Computed values

When the cesium gold carbide CsAuC₂ (P4₂/mmc, no. 131) is calculated with WC, the hole mass (harmonic mean over directions) is 0.794 m_e.
When K2HfClBr5 (I4mm) is calculated with r2SCAN meta-GGA (remark: doubtful), the hole mass (harmonic mean over directions) is 1.104 m_e.
When tetragonal OPb (+2% uniaxial strain parallel to [100]) is calculated with DFT-LDA, the hole mass (harmonic mean over directions) is 1.710 m_e, the energy relative to the unstrained cell is 0.232 meV/atom and the uniaxial stress, positive in tension is 0.205 GPa.
We ran PBEsol+D3(BJ) on Ga2AlP3 (Cm) (+2% biaxial strain in the (010) plane) and found that its hole mass (harmonic mean over directions) is 0.282 m_e.
Experimentally, WSe2 (1H monolayer, P63/mmc) has a hole mass of 0.4 m_e (monolayer, doped, scanning SET compressibility). When 2H-WSe2 (P63/mmc) is calculated with mTASK, the hole mass (harmonic mean over directions) is 0.803 m_e and the median energy of the optical transitions is 4.770 eV.
When cinnabar (HgS) (P3₂21, no. 154) (applied [11̄00]–[112̄0] shear of +3%) is calculated with r²SCAN+D3(BJ), the hole mass (harmonic mean over directions) is 1.001 m_e, the energy relative to the unstrained cell is 0.973 meV/atom and the shear stress is 0.430 GPa.
We ran r2SCAN meta-GGA on the zirconium platinum nickel germanide Zr₃Pt₂NiGe₃ (P3m1, no. 156) (+0.5% (112̄0) biaxial strain) and found that its hole mass (harmonic mean over directions) is 0.480 m_e, its energy relative to the unstrained cell is 0.777 meV/atom and its mean in-plane stress, positive in tension is 1.320 GPa.
We ran DFT (PBEsol) on AsBiPbS₅ (P1̄, no. 2) (remark: doubtful) and found that its hole mass (harmonic mean over directions) is 0.992 m_e.
When AgBC₄N₄ (P4̄3m, no. 215) (-0.8% uniaxial strain parallel to [001]) is calculated with r2SCAN meta-GGA (remark: doubtful), the hole mass (harmonic mean over directions) is 4.556 m_e.
We ran rev-vdW-DF2 on the yttrium indium selenide YInSe₃ (R3m, no. 160) and found that its hole mass (harmonic mean over directions) is 0.467 m_e, its shear modulus (Hill average) is 17.45 GPa, its Young's modulus (Hill average) is 44.79 GPa, its elastic constant C11 is 73.27 GPa and its elastic constant C12 is 25.98 GPa.
When Cl₂F₂Ru (Cmmm, no. 65) is calculated with rVV10+SOC (remark: not the ground state; doubtful), the hole mass (harmonic mean over directions) is 1.673 m_e.
When Ba₃OP₂Zn (P4/mmm, no. 123) (pressurized to 1.5 GPa) is calculated with HLE17, the hole mass (harmonic mean over directions) is 0.503 m_e.
We ran PBEsol+D3(BJ) on the lithium barium tin oxide Li₂BaSnO₄ (I4̄2m, no. 121) (remark: doubtful) and found that its hole mass (harmonic mean over directions) is 1.226 m_e.
We ran DFT-LDA on the scandium gallium aluminum phosphide Sc₃Ga₂Al₃P₈ (Cmm2, no. 35) (-0.8% (001) biaxial strain) (remark: doubtful) and found that its hole mass (harmonic mean over directions) is 1.173 m_e.
We ran r2SCAN meta-GGA on Al₂As₄B₄PSb (Cm, no. 8) and found that its hole mass (harmonic mean over directions) is 0.244 m_e.
When FGaN (C2/m, no. 12) is calculated with rVV10, the hole mass (harmonic mean over directions) is 2.325 m_e.
We ran vdW-DF2 on IrO₁₀Si₄ (P4/ncc, no. 130) and found that its hole mass (harmonic mean over directions) is 3.486 m_e and its largest spin moment on one atom is 1.730 μB.
When the actinium oxide Ac₂O₃ (P3̄m1, no. 164) is calculated with OFR2 (remark: doubtful), the hole mass (harmonic mean over directions) is 1.390 m_e.
When Mg5ZnSTe5 (P3m1) is calculated with r²SCAN-L, the hole mass (harmonic mean over directions) is 0.471 m_e.
When double perovskite AlO₆Sr₂Ta (Fm3̄m, no. 225) is calculated with vdW-DF3-opt2, the hole mass (harmonic mean over directions) is 1.131 m_e.
We ran r²SCAN-L on the calcium zirconium titanium oxide CaZrTi₂O₇ (C2, no. 5) and found that its hole mass (harmonic mean over directions) is 2.290 m_e.
We ran optPBE-vdW on C14H4Br6N4 (P-1) and found that its hole mass (harmonic mean over directions) is 2.324 m_e.
When ordered Ge₀.₅Si₀.₅O₂ (Fdd2, no. 43) (+1.5% uniaxial strain parallel to [001]) is calculated with DFT (PBEsol), the hole mass (harmonic mean over directions) is 2.241 m_e, the energy relative to the unstrained cell is 0.688 meV/atom and the uniaxial stress, positive in tension is 1.006 GPa.
When O₂Si (Ama2, no. 40) is calculated with optB88-vdW, the hole mass (harmonic mean over directions) is 4.243 m_e.
When K2SrTa2O7 (I4/mmm) (-1% uniaxial strain along [110]) is calculated with r2SCAN meta-GGA, the hole mass (harmonic mean over directions) is 1.956 m_e, the energy relative to the unstrained cell is 0.992 meV/atom and the uniaxial stress, positive in tension is -2.211 GPa.
We ran r²SCAN+rVV10 on the gold thallium bromide AuTlBr₄ (C2/m, no. 12) (remark: doubtful) and found that its hole mass (harmonic mean over directions) is 1.226 m_e.
We ran AK13 on the sodium silver hafnium telluride NaAg₃HfTe₄ (P4̄3m, no. 215) (+0.8% uniaxial strain parallel to [001]) and found that its hole mass (harmonic mean over directions) is 0.747 m_e.
When CuFSSr (P4/nmm, no. 129) (-2.4% uniaxial strain parallel to [001]) is calculated with r2SCAN meta-GGA (remark: doubtful), the hole mass (harmonic mean over directions) is 1.037 m_e.
When CsTaF6 (R-3m) is calculated with DFT (PBEsol) (remark: doubtful), the hole mass (harmonic mean over directions) is 4.760 m_e.
We ran SCC-DFTB+LJ (tight binding) on C₄₀H₂₄S₂ (P1̄, no. 2) (remark: doubtful) and found that its hole mass (harmonic mean over directions) is 6.831 m_e.
We ran optB86b-vdW on CdSnCl6 (R-3) (remark: doubtful) and found that its hole mass (harmonic mean over directions) is 2.111 m_e.
When the potassium bismuth chloride KBiCl₆ (R3̄m, no. 166) is calculated with DFT (PBEsol) (remark: doubtful), the hole mass (harmonic mean over directions) is 1.665 m_e.